Simulation summary

Calculations on Li₂FeP₂S₆ [P312] ((0001) in-plane biaxial strain of +1.5%) with PBE yield a largest spin moment on one atom of 3.409 μB.
Calculations on AlBi₂FeO₆ [R3] (in the unit cell of ScBi₂FeO₆) with PBE yield a largest spin moment on one atom of 4.121 μB.
Calculations on VNbS₄ [P6̄m2] ((0001) in-plane biaxial strain of -2.4%) with HSEsol yield a largest spin moment on one atom of 1.056 μB.
Calculations on Pb₂MnHgO₄ [P4/mmm] with PBE yield a largest spin moment on one atom of 2.560 μB.
With PBEsol, we obtain for a 2D sheet of VCrCl₆ (strained +0.75% along both in-plane axes) a largest spin moment on one atom of 2.867 μB, an energy relative to the unstrained cell of 0.364 meV/atom and a mean in-plane stress, positive in tension of 0.316 N/m.
With PBE+U, we obtain for La₂Cr₂O₇ [Cc] a largest spin moment on one atom of 2.230 μB.
Calculations on Gd2Sn2O7 [Fd-3m] (-1.5% biaxial strain in the (001) plane) with PBE yield a largest spin moment on one atom of 6.774 μB, an energy relative to the unstrained cell of 6.542 meV/atom and a mean in-plane stress, positive in tension of -4.970 GPa. As measured, unstrained Gd2Sn2O7 (pyrochlore, Fd-3m) has an ordered moment of 6 μB (for Gd, 0.1 K, powder neutron diffraction).
With LDA, we obtain for Cu₂FeSnS₄ [Fmm2] ((100) in-plane biaxial strain of +3%) a largest spin moment on one atom of 2.771 μB, an energy relative to the unstrained cell of 12.52 meV/atom and a mean in-plane stress, positive in tension of 3.606 GPa.